First-principles data

When monoclinic Fe7ScZr (No. 8) is calculated with v2-sregTM, the electronic density of states near the Fermi level (within about 0.2 eV) is 0.649 states/eV per atom, the spin polarisation near the Fermi level is -17.63 % and the maximum spin magnetic moment on a single atom is 2.458 μ_B.
We ran PBEsol on tetragonal CaCoNiPb2 (No. 131) (remark: without LO-TO splitting) and found that its highest phonon wavenumber at q = 0 (without LO–TO splitting) is 212 cm-1.
When hexagonal BOs6Si2 (No. 189) (on the lattice of Fe6BSi2) is calculated with SOGGA, the computed band gap Eg is 0.00 eV.
Experiment gives unstrained AgC2KN2 (P-31c) a volume of 23.02 Å³/atom (diffraction). We ran PET-OMAD-S (machine-learned potential) on rhombohedral AgC2KN2 (No. 166) (-1% uniaxial strain along [1-100]) and found that its atomic volume is 23.4 A^3/atom.
As measured, CsH (Fm-3m) has a band gap of 4.4 eV (at zero pressure). We ran HSE06 on cubic CsH (No. 221) (+1% biaxial strain in the (111) plane) and found that its computed smallest direct gap is 3.590 eV.
When tetragonal FLiPbSe (No. 129) is calculated with LDA, the c13 is 45.16 GPa, the c33 is 70.98 GPa, the c44 is 31.91 GPa, the VRH Poisson's ratio is 0.298, the speed of sound (longitudinal, polycrystalline) is 3.704 km s⁻¹ and the transverse sound velocity vt of the polycrystalline aggregate is 1.985 km s⁻¹.
When cubic FeRuSnZr (No. 216) is calculated with PBEsol, the atomic volume is 15.6 A^3/atom.
We ran OFR2 on tetragonal BaNiP2V (No. 119) (-2% biaxial strain in the (001) plane) and found that its magnetic moment per atom is 0.21 μB per atom.
When tetragonal AuInSn4 (No. 119) (on the lattice of AuAgSn4) is calculated with r²SCAN, the mean nearest-neighbour (NN) spacing is 2.876 Å and the average nearest-neighbor distance at the 6-coordinate In site is 2.921 Å.
When PbH3Br (Cmc21) is calculated with r2SCAN+D3(BJ), the formation energy is 0.08 eV atom⁻¹.
We ran PBEsol on tetragonal Cr2Ge2Sc (No. 139) (remark: without LO-TO splitting) and found that its highest phonon wavenumber at q = 0 (without LO–TO splitting) is 310 cm-1.
When monoclinic Al5Ni3Pt2 (No. 12) (-1.5% biaxial strain in the (001) plane) is calculated with r²SCAN (remark: doubtful), the longest Ni bond length in the first coordination shell is 2.964 Å.
When CuCo2Sn2 (Pmma) (+1.6% biaxial strain in the (100) plane) is calculated with WC, the magnetic moment per atom is 0.11 μB per atom.
We ran r²SCAN on trigonal H3Np (No. 164) (+3.6% biaxial strain in the (0001) plane) and found that its magnetic moment per atom is 0.00 μB per atom.
We ran r²SCAN on trigonal AlIn2N2Sb (No. 156) (remark: doubtful) and found that its electronic density of states near the Fermi level (within about 0.4 eV) is 0.150 states/eV per atom.
When trigonal AuCuNi2Sn4 (No. 164) is calculated with PBEsol, the computed band gap Eg is 0.00 eV.
When trigonal MoN4Ru2Ti (No. 156) is calculated with r2SCAN+rVV10, the electronic density of states near the Fermi level (within about 0.2 eV) is 0.674 states/eV per atom.
When orthorhombic O4Sr3Zn (No. 38) is calculated with r²SCAN, the photon energy at which the absorption coefficient reaches 10 μm⁻¹ is 3.428 eV, the R at 589 nm is 10.91 %, the index of refraction at 589 nm is 1.986, the k (589 nm) is 0.002, the index of refraction at 193 nm is 2.015 and the k (193 nm) is 0.877.
We ran MACE-MPA-0 (machine-learned potential) on SnHg3S4 (P-43m) and found that its c11 is 45.14 GPa, its c12 is 34.98 GPa and its c44 is -7.00 GPa.
We ran PBEsol+U on tetragonal Ga2Mn2Sm (No. 139) (remark: not the ground state) and found that its magnetic moment per atom is 2.20 μB per atom.
When cubic Fe4NbRh (No. 216) (spins tetrahedral) is calculated with PBEsol, the mean nearest-neighbour (NN) spacing is 2.470 Å.
When tetragonal CK2P2 (No. 139) is calculated with HSE06 (remark: doubtful: it relaxed to a cell whose proportions differ from the given one's by over 8%), the formation energy is -0.07 eV atom⁻¹.
We ran r²SCAN on monoclinic Ag2CdSSnTe3 (No. 9) and found that its atomic volume is 31.3 A^3/atom.
When rhombohedral CuF6Sb (No. 148) is calculated with LDA+U (remark: doubtful: so small a gap may close between the k-points), the computed band gap Eg is 0.05 eV.
When monoclinic C18H10S2 (No. 14) is calculated with DD-PBE0, the computed band gap Eg is 3.77 eV.
When monoclinic Pb7S5Se2 (No. 12) (+3% biaxial strain in the (001) plane) is calculated with HSE03+SOC, the computed band gap Eg is 0.00 eV.
When monoclinic C6H14N2 (No. 14) (+2.25% biaxial strain in the (001) plane) is calculated with HSE06+D3, the computed smallest direct gap is 5.828 eV and the direction-averaged hole mass mh (harmonic mean) is 2.180 mₑ.
We ran r²SCAN on Pb2CdSnTe4 (Cccm) (+1.6% uniaxial strain along [100]) and found that its longest Sn bond length in the first coordination shell is 3.203 Å and its average transverse strain is -0.486 %.
When orthorhombic Co3NiRu (No. 44) is calculated with r²SCAN (remark: doubtful: it includes the strain energy of another functional's geometry), the formation energy is 0.14 eV atom⁻¹.
We ran PBEsol on orthorhombic AlB4Cr2V (No. 47) (remark: without LO-TO splitting) and found that its highest phonon wavenumber at q = 0 (without LO–TO splitting) is 917 cm-1.
When SnF4 (I4/mmm) is measured, the volume is 13.01 Å³/atom (diffraction). When SnF4 (C2/c) is calculated with rVV10, the atomic volume is 12.0 A^3/atom.
When orthorhombic NiPdTa (No. 59) is calculated with PET-OMat-S (machine-learned potential), the atomic volume is 14.7 A^3/atom.